Benchmark for C6H15N3O7 (P21)

Volume. Calculations give 8.28 Å³/atom with r2SCAN+rVV10, 8.518 Å³/atom with rVV10, 8.384 Å³/atom with r2SCAN+D3(BJ), 8.632 Å³/atom with PET-OMat-S+D3(BJ) (machine-learned potential) and 8.676 Å³/atom with HSE06+D3(BJ). Measurements give 8.63 Å³/atom (98 K, diffraction).